compound  symmetry  system  theory  result  experimental value
MgYTl  P-62m, #189  -  r2SCAN meta-GGA  volume 25.3 Å³/atom  volume = 24.92 Å³/atom (diffraction)
CaRhAl11  P-1  neutral Al vacancy (next to 9 Al, 2 Ca and 1 Rh), 26-atom cell  r2SCAN meta-GGA  mean outward shift of the defect site's first shell of neighbours -0.036 Å; largest shift of a host atom 0.241 Å  -
L12 Pt3Ag  -  Y_Ag defect, substituted fraction x = 1/8  DFT (PBEsol)  density of states within about 0.4 eV of the Fermi level 0.884 states/eV per atom  -
Ti3Zn2O  P4132  (001) surface, 5.1 Å film  r2SCAN meta-GGA  surface energy 2.13 J/m2  -
CdSn2Te3  I4/mmm, #139  (100)-oriented surface, film thickness 8.8 Å  PET-MAD-S 1.6 (machine-learned potential)  surface energy 0.17 J/m2  -
RbGeFBr2  P21/m, #11  Ga_Ge defect, substituted fraction x = 1/6  HSE06 hybrid DFT  lattice constant a 5.744 Å; lattice constant b 8.133 Å; lattice constant c 8.195 Å; mean distance from the doped site to its nearest neighbour 1.815 Å; change in volume per atom -0.005 %  -
MgLa3Al2  P4/mmm, #123  (110)-oriented surface, film thickness 5.3 Å  DFT (PBEsol)  surface energy 0.90 J/m2  -
MgHfPt2Bi2  I-42d, #122  (110)-oriented surface, film thickness 4.6 Å  r2SCAN meta-GGA  ionization energy 4.08 eV  -